DFT results

| crystal | symmetry | system | functional | remark | result | observed |
|---|---|---|---|---|---|---|
| trigonal InAl₂Sb₃(112̄0) slab | P3m1 | 6.7 Å film | DFT (PBE) | - | calculated minimum vertical band gap 0.429 eV | - |
| rhombohedral TiHfCN | R3m | neutral missing C atom, 28-atom cell | optB88-vdW | - | density of electronic states g(E) within roughly 0.4 eV on either side of the Fermi level 0.305 states/eV per atom | - |
| hcp Co | P63/mmc | (0001) surface, 15.8 Å film | EAM (force field) | - | E_surf 2.31 J/m2 | Co (β (HCP), P63/mmc): mean surface energy = 2.1 J/m² |
| 3R-molybdenum disulfide | R3m | two-dimensional crystal, 2 layers | DFT (LDA) | doubtful | electron affinity (EA) 4.21 eV | MoS2 (P63/mmc): electron affinity = 4 eV |
| orthorhombic Ta₂V | Fmmm | - | DFT (PBE) | - | calculated band gap 0.00 eV | - |
| orthorhombic Cd₃ZnS₄ | Pmm2 | - | DFT (PBE) | - | bulk modulus K 57 GPa | - |
| trigonal W₄SeTe₇ | P3m1 | neutral antisite Se on the Te sublattice (site 6 of 7), 36-atom cell, from the pure elements | DFT (PBE) | doubtful: it includes the strain energy of another functional's geometry | formation energy E_f -0.75 eV | - |
| trigonal InAl₅N₆ | P3m1 | neutral missing Al atom (site 2 of 5), 48-atom cell | DFT (LDA) | doubtful: the moment doesn't fit the electron count, so bands are partly filled on this k-mesh | total spin moment per cell 1.609 Bohr magnetons; maximum local spin moment 0.332 Bohr magnetons | - |
| hexagonal NbAl₅(101̄0) slab | P6₃22 | 13.0 Å film | DFT (r2SCAN) | - | E_surf 1.80 J/m2 | - |
| Ag2CuAl2 | - | (001) film, about 9 Å thick ({110} on the underlying tetragonal axes) | DFT (PBEsol) | - | density of electronic states g(E) within roughly 0.2 eV on either side of the Fermi level 0.313 states/eV per atom | - |
| trigonal MgZnO₂ | P3m1 | neutral missing Mg atom, 36-atom cell, from the pure elements | DFT (PBEsol) | - | formation energy E_f 8.50 eV | - |
| CaZnCd2O4 | P-42m | - | DFT (LDA) | - | direction-averaged hole mass mh (harmonic mean) 2.284 m_0; excess enthalpy over a mechanical mixture of P4̄3m ZnCd₃O₄ and P4̄3m Ca₃ZnO₄ -21.87 meV atom⁻¹ | - |
| rock-salt titanium nitride(110) slab | - | 4.5 Å film | DFT (PBE) | - | average nearest-neighbour interatomic distance 2.063 Å; slab thickness d between the centres of the outermost atoms 2.959 Å; closest atom–atom distance 2.017 Å | - |
| β-gallium oxide | - | - | MACE-MPA-0 (machine-learned potential) | - | V/N 10.9 Å3/atom | volume = 10.44 Å³/atom (273 K, diffraction) |
| Mo₄Te₃SSe₄ | - | two-dimensional crystal | HSE06@PBE | doubtful | ionization potential (IP) 5.06 eV | - |
| In2Ga2Te2SeS | - | sheet | PBE+D3(BJ) | - | ionization potential (IP) 5.54 eV | - |
| orthorhombic Ga₂AlN₃(010) slab | Immm | 6.2 Å film | DFT (LDA) | - | E_surf 1.31 J/m2 | - |
| orthorhombic MgZn₂O₃ | Imm2 | - | DFT (PBE) | - | calculated band gap 1.44 eV | MgZn2O3 (alloy, P63mc): band gap = 3.99 eV (film, optical transmission) |
| half-Heusler TiPtGe | F-43m | (110) surface, 8.4 Å film | DFT (PBE) | - | ionization potential (IP) 4.18 eV | - |
| zinc-blende boron phosphide(110) slab | F4̄3m | 8.0 Å film | hybrid DFT (HSE06) | - | ionization potential (IP) 6.18 eV | - |
| trigonal TaNbC(112̄0) slab | P3m1 | 4.7 Å film | DFT (PBEsol) | - | average nearest-neighbour interatomic distance 2.091 Å; slab thickness d between the centres of the outermost atoms 2.971 Å; closest atom–atom distance 2.059 Å | - |
| D024 HfPd₃ | P6₃/mmc | neutral antisite Pd on the Hf sublattice (site 2 of 2), 32-atom cell | DFT (r2SCAN) | - | average nearest-neighbor outward relaxation at the defect site 0.001 Å; max. displacement of host atoms 0.046 Å | - |
| beta-germanium nitride(0001) slab | - | 7.8 Å film | HSE06@PBE | - | electron affinity (EA) 4.92 eV | - |
| monoclinic magnesium metagermanate | C2/m | neutral missing O atom (site 3 of 3), 30-atom cell, from the pure elements | PBE+D3 | doubtful: it includes the strain energy of another functional's geometry | formation energy E_f 3.42 eV | - |